DFT results

Crystal	Space group	Case	Functional	Volume [Å³/atom]	lab value
In1 Se1	P63/mmc, #194	B4-type starting model	PBE+D3(BJ)	30.4	-
SnSiGe2	R3m	-1% biaxial strain in the (10-10) plane	PET-OMat-S (machine-learned potential)	25.5	-
wurtzite CdS	-	-1% equibiaxial strain in (0001)	MACE-MPA-0 (machine-learned potential)	26.0	unstrained CdS (P63mc): volume = 25.12 Å³/atom (diffraction)
Hf2 O6 Pb1 Sr1	P4/mmm, #123	-	MACE-MPA-0 (machine-learned potential)	14.3	-
Ag3 W4	Fmm2, #42	-3% strain applied along the [001] axis	r²SCAN	16.1	-
ordered Al0.25In0.75N	P-43m, #215	-	GGA-PBE	14.5	-
In2Ga2P3Sb	Amm2	+1% biaxial strain in the (010) plane	MACE-MPA-0 (machine-learned potential)	26.1	-
SOD-MgO	-	-	PBE+D4	15.1	MgO (Fm-3m): volume = 9.34 Å³/atom (diffraction)
graphite (C)	P63/mmc, #194	-	GFN1-xTB (tight binding)	8.6	volume = 8.82 Å³/atom (diffraction)
Hf1 Mg1 Sb2	R-3m, #166	-	GGA-PBE	26.0	-
Al2 Mg1 O6 Sn1	R32, #155	-	LDA	9.3	-
Se1 Te2 Zn3	P63mc, #186	-	SevenNet-l3i5 (machine-learned potential)	27.7	-
Ag2 Cu3 Ni1 Sn2	Pm, #6	+3% strain applied along the [001] axis	MACE-MPA-0 (machine-learned potential)	16.0	-
Fe1 S8 Ti4	C2/m, #12	-	r²SCAN	17.0	volume = 17.82 Å³/atom (diffraction)
C2 Sr1 V2	P4mm, #99	alternating spin-up and spin-down (110) planes	GGA-PBE	16.9	-
ScGa2AlN4	P-42m	-	PBE+rVV10L	12.1	-
GeBi2Sb2Te7	P-3m1	+0.5% biaxial strain in the (0001) plane	rev-vdW-DF2	32.6	-
ordered Si2.5Ge0.5N4	Pm, #6	-1.5% strain applied along the [100] axis	GGA-PBEsol	10.7	-
cubic Laves phase Au2Na	-	-	GGA-PBEsol	20.2	volume = 20.16 Å³/atom (diffraction)
1T-TiSe2	-	-0.8% equibiaxial strain in (0001)	r²SCAN+rVV10	21.8	unstrained TiSe2 (P-3m1): volume = 21.60 Å³/atom (diffraction)
Al4 Co2 Ir1 Ni1	Pmmm, #47	-1.5% equibiaxial strain in (001)	MACE-MPA-0 (machine-learned potential)	12.1	-
Bi1 Ge2 Sb3 Te8	Cm, #8	under 4.5 GPa	GGA-PBE	28.3	-
S3 Se1 Sn1 Zr1	P3m1, #156	-	PBE+D3(BJ)	22.9	-
Ag1 Zn3	P-6m2, #187	+1.2% equibiaxial strain in (0001)	PBE+D4	15.2	-